DFT results

r2SCAN run on aluminum selenide [Imm2] finished: volume = 25.4 Å³/atom [measured: Al2Se3 (Cc): volume = 24.63 Å³/atom (diffraction)]
PET-OMAD-S (machine-learned potential) run on half-Heusler ScPdBi [F-43m] finished: volume = 22.0 Å³/atom
PBEsol run on ReRh2 [Cmcm], at 2.5 GPa finished: volume = 13.6 Å³/atom
PBEsol run on YHf2Al6 [P6/mmm] finished: volume = 18.2 Å³/atom
PET-OMat-S (machine-learned potential) run on RuGe [Pm-3m] finished: volume = 14.0 Å³/atom
SevenNet-l3i5 (machine-learned potential) run on LaRhF6 [R-3] finished: volume = 19.7 Å³/atom
r2SCAN run on HfTaGa [P4/nmm] finished: volume = 18.5 Å³/atom
r2SCAN+SOC run on Sc2HfN3 [P-3m1] finished: volume = 11.4 Å³/atom
PBEsol run on RuAl2 [I4/mmm] (remark: doubtful: it relaxed to a cell whose proportions differ from the given one's by over 8%) finished: volume = 13.7 Å³/atom
SevenNet-l3i5 (machine-learned potential) run on SrCuGa2Sn [Imm2] finished: volume = 22.1 Å³/atom
r2SCAN+D3(BJ) run on NbTi2SiC4 [P3m1] finished: volume = 12.5 Å³/atom
optPBE-vdW run on ordered Pd2In0.5Ga0.5Al2 [C2/m] finished: volume = 17.3 Å³/atom
r2SCAN run on In3PAsSb [P3m1] finished: volume = 29.7 Å³/atom
PET-OMat-S (machine-learned potential) run on cubic boron arsenide [F-43m] finished: volume = 14.0 Å³/atom [measured: volume = 13.63 Å³/atom (diffraction)]
HSE06 run on La4Zr4Bi3Pb [I4mm] finished: volume = 29.4 Å³/atom
r2SCAN run on Hf3Nb5Ru4 [I4/mmm] finished: volume = 17.3 Å³/atom
r2SCAN run on ordered Cd0.5Zn0.5S0.5Se0.5 [P-4m2] finished: volume = 23.9 Å³/atom
SevenNet-l3i5 (machine-learned potential) run on In4NAs2Bi [I-4] finished: volume = 27.6 Å³/atom
PET-OMat-S (machine-learned potential) run on ordered Mg0.25Zn0.75Se0.25Te0.5S0.25 [Pm] finished: volume = 26.7 Å³/atom
PBEsol run on Zr2CoSi2 [C2/m], -2% uniaxial strain along [100] finished: volume = 15.5 Å³/atom
EAM (force field) run on TiMo7 [Im-3m] finished: volume = 15.8 Å³/atom
r2SCAN run on Ti3MoN2 [Imma] finished: volume = 12.2 Å³/atom
EAM (force field) run on B20 PtAl [P213], +0.8% biaxial strain in the (111) plane finished: volume = 15.4 Å³/atom
r2SCAN run on D019 Mn3Sn finished: volume = 16.5 Å³/atom [measured: volume = 15.77 Å³/atom (diffraction)]
r2SCAN run on B2 VRu [Pm-3m], +1% biaxial strain in the (110) plane finished: volume = 13.4 Å³/atom [measured: unstrained VRu (Pm-3m): volume = 13.37 Å³/atom (diffraction)]
PBEsol run on RbCaSbI6 [P312], under biaxial strain of +1.5% in the (0001) plane finished: volume = 46.8 Å³/atom
OFR2 run on B3 beryllium sulfide finished: volume = 14.3 Å³/atom
MACE-MPA-0 (machine-learned potential) run on Zr4AgGa [I422], -1.6% axial strain in the [100] direction finished: volume = 21.2 Å³/atom
r2SCAN+SOC run on LiMoOsAl [F-43m], +1.2% biaxial strain in the (001) plane finished: volume = 13.9 Å³/atom
revTPSS run on HfTa3Nb2C6 [P3m1] finished: volume = 11.3 Å³/atom
PBEsol run on Pd3InC [Pm-3m] finished: volume = 14.2 Å³/atom
PBEsol run on ordered Mg1.5Zn0.5SiO4 [R-3m] finished: volume = 9.5 Å³/atom